We ran PBE0@PBE on the (010) surface of SiGe2N4 (P21/m) (6.0 Å film) and found that its computed band gap is 3.4 eV.

We ran PBE0 on 3C-SiC (F-43m) and found that its computed band gap is 3.0 eV. Experimentally, it has a band gap of 2.3 eV.

When wurtzite ZnS (No. 186) is calculated with PBE0@PBE, the computed band gap is 4.2 eV. Measurements on ZnS (P63mc) find a band gap of 3.91 eV (2H, 2 K, gap at Gamma).

When NaLiTaNbS$_{6}$ (No. 146) is calculated with optB86b-vdW, the computed band gap is 1.2 eV.

We ran DFT-r2SCAN on the HfTi$_{5}$N$_{6}$ (100) surface (No. 12) (12.9 Å thin film) and found that its computed band gap is 0.0 eV.

We ran DFT-HSE06 on a (10$\bar{1}$0) slab of GaAl$_{5}$N$_{6}$ (~9 Å thick ({11-20} of the parent hexagonal lattice), outermost Al replaced by In) and found that its computed band gap is 2.2 eV.

When the (100) surface of Cd4HgTe5 (I-4) (5.1 Å film) is calculated with PBE0@PBE, the computed band gap is 3.1 eV. Measurements on bulk Cd4HgTe5 (alloy, F-43m) find a band gap of 1.05 eV (300 K, optical transmission).

We ran DFT-PBE on the (11-20) surface of R8 Ge (R-3) (12.5 Å film, hydrogen-capped) and found that its computed band gap is 0.3 eV.

We ran DFT-r2SCAN on TaMoN$_{2}$ (No. 156) and found that its computed band gap is 0.0 eV.

When the CoPd$_{2}$Ni$_{2}$ (110) surface (No. 107) (3.7 Å thin film) is calculated with DFT-PBEsol, the computed band gap is 0.0 eV.

When HgZn$_{5}$S$_{4}$Se$_{2}$ (No. 8) is calculated with PW91, the computed band gap is 1.1 eV.

We ran AM05 on the PtPdSi$_{2}$ (100) surface (No. 31) (8.8 Å thin film) and found that its computed band gap is 0.0 eV.

When a sheet of 3R-MoSSe (R3m) (2 layers) is calculated with PBE+D3(BJ), the computed band gap is 0.9 eV. When MoSSe (Janus 1H monolayer, P3m1) is measured, the optical gap is 1.75 eV (monolayer, 77 K, photoluminescence).

When the hexagonal NiSe (10$\bar{1}$0) surface (12.7 Å thin film) is calculated with DFT-PBEsol, the computed band gap is 0.0 eV.

When the tetragonal TiH$_{2}$ (101) surface (5.1 Å thin film) is calculated with DFT-PBE, the computed band gap is 0.0 eV. Experimentally, bulk TiH2 (Fm-3m) has a band gap of 0 eV (metallic, no gap).

When an ultrathin sheet of alpha-GeSe (2 ML) is calculated with DFT (LDA), the computed band gap is 0.7 eV. In the lab, GeSe (Pnma) shows a band gap of 1.26 eV (nanostructure, 4 layers, diffuse reflectance).

When MoAlGe (No. 153) is calculated with WC, the computed band gap is 0.0 eV.

We ran DFT-r2SCAN on the NbP (110) surface (No. 109) (7.0 Å thin film) and found that its computed band gap is 0.0 eV. When bulk NbP (I41md) is measured, the band gap is 0 eV (a metal, no gap).

We ran HSE06@PBE on the (010) surface of Ga2AlAs3 (Cm) (12.1 Å film) and found that its computed band gap is 1.5 eV.

When Al2PAs (P-4m2) is calculated with r2SCAN+D3(BJ), the computed band gap is 1.6 eV.

When NbTi$_{3}$Si$_{4}$ (No. 47) is calculated with DFT-PBE, the computed band gap is 0.0 eV.

When Zn2SSe (P3m1) is calculated with HSE06@PBE, the computed band gap is 2.6 eV.

We ran DFT-PBEsol on the Sr2PbO4-type Cd$_{2}$SnO$_{4}$ (010) surface (10.0 Å thin film) and found that its computed band gap is 0.7 eV.

We ran PBEsol+D3 on an ultrathin sheet of GeS$_{2}$ (No. 137) (2 ML) and found that its computed band gap is 1.2 eV. Measurements on bulk GeS2 (amorphous) find an optical gap of 3.07 eV (298 K, Tauc gap).

We ran HSE06@PBE on B$_{2}$CSe (No. 160) and found that its computed band gap is 1.3 eV.

We ran DFT-PBEsol on the CuAu$_{2}$ (001) surface (No. 15) (6.8 Å thin film) and found that its computed band gap is 0.0 eV.

When the Nowotny–Juza LiCdAs (110) surface (6.7 Å thin film) is calculated with DFT-HSE06, the computed band gap is 1.2 eV.

When HfTiN (No. 65) is calculated with DFT-r2SCAN, the computed band gap is 0.0 eV.

When TiSnS$_{4}$ (No. 74) is calculated with DFT-PBEsol, the computed band gap is 0.0 eV.

We ran WC on an ultrathin sheet of HfSnS$_{2}$Se$_{2}$ and found that its computed band gap is 0.0 eV.

We ran DFT-HSE06 on Hf$_{2}$ZrTiO$_{8}$ (No. 111) and found that its computed band gap is 5.1 eV.

When the ordered Ge$_{0.5}$Si$_{0.5}$O$_{2}$ (100) surface (No. 65) (12.3 Å thin film) is calculated with WC, the computed band gap is 2.4 eV.